Task: estimate the optB88-vdW result for a neutral vacancy on the In sublattice (site 2 of 5) in In<sub>5</sub>Ga<sub>2</sub>As<sub>7</sub> [R3m] (supercell of 42 atoms) (remark: doubtful: the moment doesn't fit the electron count, so bands are partly filled on this k-mesh).
Answer: net spin moment of the cell 0.709 μB and largest spin moment on one atom 0.090 μB

Task: estimate the DFT-HSE06 result for the (010) surface of Ag3BrI2 [Imm2] (13.5 Å film).
Answer: theoretical band gap 2.7 eV

Task: estimate the r2SCAN+D3(BJ) result for Cd<sub>4</sub>ZnSSe<sub>4</sub>(11-20) surface [R3m] (film 8.4 angstroms in thickness).
Answer: electron affinity 4.1 eV

Task: estimate the DFT-r2SCAN result for a neutral vacancy on the P sublattice (site 2 of 2) in Sn<sub>3</sub>P<sub>4</sub> [R-3m] (28-atom supercell, Sn-rich conditions).
Answer: formation energy 0.4 eV

Task: estimate the HSE12s result for a two-dimensional structure of SnPt<sub>3</sub>S<sub>8</sub> [P2/m] (3 monolayers).
Answer: ionization energy 6.7 eV

Task: estimate the rev-vdW-DF2 result for Pt<sub>2</sub>Se<sub>3</sub>Te [C2/m].
Answer: mean distance from Te to its 3 nearest neighbours 2.658 Å

Task: estimate the vdW-DF-C09 result for N at the O position (site 4 of 4) in LiInW<sub>2</sub>O<sub>8</sub> [C2/c] (on 1 of 32 sublattice sites) (remark: doubtful).
Answer: theoretical widest gap near the Fermi level 1.780 eV

Q: What does DFT-PBEsol give for a neutral vacancy on the O sublattice (next to 1 Pd) in KGdPdO<sub>3</sub> [C2/m] (supercell of 36 atoms)?
A: The net spin moment of the cell is 42 μB and the largest spin moment on one atom is 6.857 μB.

Q: What does r2SCAN+D3(BJ)+SOC give for η-AuSn<sub>4</sub>(010) surface [Ccce] (film 17.6 angstroms in thickness) (remark: doubtful)?
A: The density of states within about 0.2 eV of the Fermi level is 0.461 states/eV per atom.

Task: estimate the r2SCAN+D3(BJ) result for In at the Sn position (site 2 of 3) in VSn<sub>3</sub>S<sub>6</sub>Se<sub>2</sub> [P2/m] (on 1 of 6 sublattice sites).
Answer: density of states within about 0.4 eV of the Fermi level 0.315 states/eV per atom, spin polarisation near the Fermi level 48.32 %, net spin moment of the cell 1.304 μB and largest spin moment on one atom 1.077 μB

Q: What does DFT (LDA) give for ordered ZnS0.25Se0.25Te0.5 [I-42m, No. 121]?
A: The hole mass (harmonic mean over directions) is 0.217 m_e.

Q: What does DFT-r2SCAN give for Ca at the La position in fergusonite LaNbO<sub>4</sub> [C2/c] (on 1 of 4 sublattice sites)?
A: The net spin moment of the cell is 1 μB and the largest spin moment on one atom is 0.109 μB.

Task: estimate the DFT-PBEsol result for Sc substituting for Hf in HfTiNiSi2 [I-4m2] (1 in 5).
Answer: substitution energy -0.5 eV

Q: What does DFT-r2SCAN give for Fe at the Cr position in CrGaAl<sub>2</sub> [I4/mmm] (on 1 of 8 sublattice sites)?
A: The lattice constant a is 3.792 Å, the lattice constant c is 8.074 Å, the mean distance from the doped site to its 12 nearest neighbours is 2.739 Å and the change in volume per atom is -0.784 %.

Task: estimate the r2SCAN+D3(BJ)+SOC result for IrB<sub>3</sub>(11-20) surface [P-6m2] (film 7.3 angstroms in thickness).
Answer: work function 5.5 eV

Q: What does rev-vdW-DF2 give for a (11-20) slab of RbLi2YCl6 [R-3, rhombohedral] (6.5 Å film)?
A: The ionization energy is 7.1 eV.

Q: What does DFT-r2SCAN give for a neutral Mn interstitial in MnSb<sub>2</sub>O<sub>6</sub> [P-31m] (27-site supercell, all Δμ = 0 relative to the elemental phases)?
A: The formation energy is 1.0 eV.

Task: estimate the DFT (LDA) result for TiAgIn [C2/m].
Answer: density of states within about 0.2 eV of the Fermi level 0.929 states/eV per atom, spin polarisation near the Fermi level -9.48 % and largest spin moment on one atom 0.241 μB

Q: What does DFT-PBEsol give for Ga at the Si position in Sc<sub>7</sub>Si<sub>2</sub>Te<sub>2</sub> [Imm2] (on 1 of 6 sublattice sites)?
A: The density of states within about 0.4 eV of the Fermi level is 1.015 states/eV per atom.

Task: estimate the DFT-PBEsol result for PtSeTe(11-20) surface [P3m1] (film 9.9 angstroms in thickness).
Answer: surface energy 1.0 J/m²

Q: What does DFT-r2SCAN give for LiAg3Cu2P2S8 [C2]?
A: The energy of mixing from Ag2CuPS4 and Li2CuPS4 in the Aem2 structure is -3.690 meV/atom.

Task: estimate the DD-RSH-CAM result for Au at the Mg position in MgCN<sub>2</sub> [P6<sub>3</sub>/mmc] (on 1 of 18 sublattice sites) (remark: doubtful).
Answer: theoretical widest gap near the Fermi level 3.372 eV

Q: What does DFT-HSE06 give for Co at the Al position in Ti<sub>2</sub>AlN MAX phase (on 1 of 8 sublattice sites) (remark: doubtful: it includes the strain energy of another functional's geometry)?
A: The substitution energy is 2.1 eV.

Q: What does r2SCAN+D3(BJ) give for Mg<sub>2</sub>Zn<sub>3</sub>SSe<sub>4</sub> [Imm2] (remark: doubtful: it includes the strain energy of another functional's geometry)?
A: The formation energy is -1.1 eV per atom.

Task: estimate the DFT-PBEsol result for Ti<sub>2</sub>WRh(110) surface [P4/mmm] (film 4.4 angstroms in thickness).
Answer: work function 4.1 eV

Task: estimate the WC result for Pd<sub>4</sub>Pt<sub>2</sub>Ge<sub>3</sub> [Amm2].
Answer: density of states within about 0.4 eV of the Fermi level 0.242 states/eV per atom

Q: What does DFT-r2SCAN give for Au<sub>3</sub>CuIn<sub>2</sub>Sn<sub>6</sub>(10-10) surface [P-3m1] (film 3.8 angstroms in thickness)?
A: The surface energy is 0.5 J/m².

Q: What does DFT-HSE06 give for CaCu<sub>4</sub>Zn<sub>2</sub>(101) surface [I4/mmm] (film 7.8 angstroms in thickness)?
A: The theoretical band gap is 0.0 eV.

Task: estimate the DFT-HSE06 result for Cd at the Ag position in AgGaSSe [I2<sub>1</sub>2<sub>1</sub>2<sub>1</sub>] (on 1 of 10 sublattice sites).
Answer: theoretical widest gap near the Fermi level 1.602 eV and theoretical gap between filled and empty levels 0.000 eV
In the lab, AgGaSSe (alloy, I-42d) shows a band gap of 2.33 eV (nanostructure, UV-vis absorption edge extrapolation).

Task: estimate the rVV10 result for a two-dimensional structure of PbGe<sub>2</sub>Br<sub>6</sub> [C2/m] (2 monolayers).
Answer: electron effective mass 0.30 electron masses

Task: estimate the DFT-HSE06 result for a film with its surfaces parallel to the (001) planes of Au<sub>3</sub>Cu<sub>2</sub> (t<sub>film</sub> ≈ 13 Å, surface ∥ parent {111}_tet).
Answer: work function 4.8 eV

Q: What does DFT-r2SCAN give for a film with its surfaces parallel to the (0001) planes of Fe<sub>2</sub>Co<sub>2</sub>Ge (film thickness ~12 Å, plane indexed on the ordered lattice)?
A: The work function is 4.0 eV.